r²SCAN+rVV10 run on monoclinic ordered PbSe0.2S0.8 (C2/m, monoclinic) finished: average volume per atom = 27 Å³ per atom
r2SCAN run on tetragonal V7Si (I4/mmm, tetragonal) finished: average volume per atom = 13 Å³ per atom
r2SCAN run on tetragonal ScMgSb (P4/nmm, tetragonal) finished: average volume per atom = 24 Å³ per atom
r2SCAN run on tetragonal Sr2Pt4GaSn3 (P-4m2, tetragonal) finished: average volume per atom = 22 Å³ per atom
r²SCAN+U+rVV10 run on monoclinic Ni5PdBr12 (C2/m, monoclinic) finished: average volume per atom = 24 Å³ per atom
r²SCAN+rVV10 run on Ni2Te3 (R-3m) finished: average volume per atom = 21 Å³ per atom
r2SCAN run on monoclinic Pd2GaAl8 (C2/m, monoclinic) finished: average volume per atom = 16 Å³ per atom
r2SCAN run on tetragonal Mg6CuAg (I4/mmm, tetragonal) finished: average volume per atom = 19 Å³ per atom
r2SCAN run on tetragonal Y2Pt3CuGe4 (P-4m2, tetragonal) finished: average volume per atom = 18 Å³ per atom
r²SCAN+rVV10 run on orthorhombic Y2As (Cmcm, orthorhombic) finished: average volume per atom = 25 Å³ per atom
r2SCAN run on monoclinic NaMoSbO5 (P21/c, monoclinic) finished: average volume per atom = 16 Å³ per atom; vs observed: volume = 15.97 Å³/atom (diffraction)
r2SCAN run on orthorhombic DyNi4Si (Cmmm, orthorhombic) finished: average volume per atom = 13 Å³ per atom
r2SCAN run on Rb2CaZn2O4 (C2/m) finished: average volume per atom = 16 Å³ per atom
r2SCAN run on monoclinic La3Pd4Si2 (C2/m, monoclinic) finished: average volume per atom = 23 Å³ per atom
r²SCAN+U+rVV10 run on rhombohedral Na2CdMnBr6 (R3, rhombohedral) finished: average volume per atom = 27 Å³ per atom
r²SCAN+U run on MnTaO4 (C2/m) finished: average volume per atom = 13 Å³ per atom